Computed values

At the DFT (PBEsol) level, In2AlN3 (P3m1) (uniaxially strained by +0.5% along [0001]) shows a mean atomic volume of 14 Å³ per atom.

At the MACE-MPA-0 (machine-learned potential) level, KAuSe2O8 (P-1) shows a G_VRH of 7.39 GPa, a Young's modulus E in the Hill approximation of 18.79 GPa, a ν_VRH of 0.271, a polycrystalline longitudinal sound velocity of 2.524 km s⁻¹, a polycrystalline transverse sound velocity of 1.414 km s⁻¹ and a Debye temperature from elastic constants of 173.9 K.

According to DFT (r2SCAN), LiZn2AlSe4 (I-4) (lattice fixed to that of LiCd2AlSe4) has an elastic tensor component C13 of 19.66 GPa, an elastic tensor component C33 of 52.52 GPa, an elastic tensor component C44 of 28.86 GPa, a ν_VRH of 0.198, a polycrystalline longitudinal sound velocity of 3.975 km s⁻¹ and a polycrystalline transverse sound velocity of 2.441 km s⁻¹.

According to HSE06+BSE, CH3Cl (Cmc21) (at 1.5 GPa) has a binding energy of the lowest Q = 0 exciton of 2.436 eV, a first bright exciton energy EX of 6.385 eV and an index of refraction n at a wavelength of 589 nm accounting for electron-hole attraction of 1.739.

At the DFT (r2SCAN) level, Bi2ScS4Cl (C2/m) (under an applied pressure of 1.5 GPa) shows a mean atomic volume of 23 Å³ per atom.

According to DFT (PBEsol), CsSrCaO6Cl (R3) has a formation enthalpy of -1.2 eV/atom.

At the DFT (r2SCAN) level, ScPtAu2 (P4/mmm) shows a density of electronic states g(E) within roughly 0.2 eV on either side of the Fermi level of 0.737 states/eV per atom and an avg. Fermi velocity vF of 3.634 10⁵ m/s.

According to DFT (r2SCAN), Sr3HfTiO7 (I4mm) ((110) in-plane biaxial strain of +2.25%, no out-of-plane cell relaxation) has an energy difference ΔE with respect to the unstrained lattice of 13.98 meV atom⁻¹ and a ⟨σ∥⟩ (tension positive) of 7.081 GPa.

At the LAK level, ordered GaAs0.5Sb0.5 (R3m) (remark: doubtful: it includes the strain energy of another functional's geometry) shows a formation enthalpy of -0.3 eV/atom.

At the rev-vdW-DF2 level, Ti2SnSe6 (C2/m) shows a mean atomic volume of 24 Å³ per atom.

According to DFT (r2SCAN), W2MoSiC4 (P3m1) (-3% (0001) biaxial strain) has a mean atomic volume of 12 Å³ per atom.

According to DFT (PBEsol), Fe2CoNi9 (P4/mmm) has a magnetic moment of 1.0 μB per atom.

According to DFT-LDA, TiCo2Sn (P4/mmm) has a magnetic moment of 0.3 μB per atom. Measurements on TiCo2Sn (Fm-3m) find a saturation moment per atom of 0.48 μB.

At the PET-OMat-S (machine-learned potential) level, Cu3P (Pm-3m) shows a mean atomic volume of 21 Å³ per atom. In experiments on Cu3P (P63cm), the volume is 12.48 Å³/atom (diffraction).

At the B3PW91 level, TeSe3O (P1) (uniaxially strained by +4.5% along [010]) shows a computed smallest direct gap of 2.303 eV.

According to OFR2, rock-salt SnTe (Fm-3m) (-1.6% uniaxial strain along [001]) has a mean atomic volume of 31 Å³ per atom. When unstrained SnTe (Fm-3m) is measured, the volume is 31.55 Å³/atom (diffraction).

According to DFT (r2SCAN), URuGa5 (P4/mmm) (remark: not the ground state; doubtful: the run may have ended in a false, metastable or unconverged electronic or spin state) has a density of electronic states g(E) within roughly 0.2 eV on either side of the Fermi level of 0.590 states/eV per atom, a DOS spin polarization near EF of 32.97 % and a maximum site-projected spin moment of 2.139 μB.

At the DFT (r2SCAN) level, cubic K2SnBr6 (Fm-3m) (remark: doubtful) shows a harmonic mean of the directional hole effective masses of 1.132 m0.

At the PET-OMat-S (machine-learned potential) level, Ta5W4Co (P4/mmm) shows a lowest zone-center optical phonon frequency (negative if imaginary) of 37.30 cm-1.

According to DFT (PBEsol), BaSrLa2CoTe2O12 (R3) (remark: doubtful: the gap is so narrow that the bands may be inverted) has an average electron effective mass of 5.22 m0.

According to DFT (r2SCAN), CsRbK2Sr4Bi4 (I4mm) ((001) in-plane biaxial strain of +1.6%, no out-of-plane cell relaxation) has an average electron effective mass of 0.19 m0.

According to DFT (PBEsol), Co2NiAl (P4/mmm) has a magnetic moment of 0.7 μB per atom.

At the vdW-DF3-opt1 level, LaFI2 (R3m) shows a harmonic mean of the directional hole effective masses of 0.733 m0.

According to PBEsol+SOC, Sr2LaRuO6 (P-1) has a maximum site-projected spin moment of 1.952 μB and a largest absolute orbital contribution to an atom's magnetic moment of 0.034 μB.

According to hybrid DFT (HSE06), CsCaSbCl6 (P312) ((0001) in-plane biaxial strain of +1%, no out-of-plane cell relaxation) has a computed smallest direct gap of 4.467 eV, a median of the energy distribution of optical transitions of 9.086 eV, an energy difference ΔE with respect to the unstrained lattice of 0.621 meV atom⁻¹ and a ⟨σ∥⟩ (tension positive) of 0.378 GPa.

At the EAM (force field) level, Ta3W3Mo2 (Immm) (+1.2% uniaxial strain along [001]) shows an energy difference ΔE with respect to the unstrained lattice of 2.151 meV atom⁻¹ and a σ_uniaxial (tensile > 0) of 3.494 GPa.

According to DFT-LDA, CI4 (I-42m) (+1.6% axial strain along [110] at fixed cross-section) has a computed Eg of 0.5 eV.

At the DFT-LDA level, MgIn2 (I4/mmm) (uniaxially strained by +4.5% along [110]) shows a mean atomic volume of 23 Å³ per atom.

According to MACE-MPA-0 (machine-learned potential), Na5CuN2 (I4/mmm) (uniaxially strained by -0.5% along [001]) has an energy difference ΔE with respect to the unstrained lattice of 0.165 meV atom⁻¹ and a σ_uniaxial (tensile > 0) of -0.458 GPa.

At the optB86b-vdW+U+SOC level, CsK2MnSe4 (I-42m) shows a maximum site-projected spin moment of 3.401 μB and a largest absolute orbital contribution to an atom's magnetic moment of 0.027 μB.

At the DFT (r2SCAN) level, Ti7Bi (I4/mmm) (-3% (110) biaxial strain) shows a mean atomic volume of 17 Å³ per atom.

At the SevenNet-l3i5+D3(BJ) (machine-learned potential) level, MgCdBe2S4 (P3m1) shows an elastic tensor component C44 of 4.15 GPa, a ν_VRH of 0.409, a polycrystalline longitudinal sound velocity of 5.473 km s⁻¹, a polycrystalline transverse sound velocity of 2.142 km s⁻¹ and a Debye temperature from elastic constants of 273.7 K.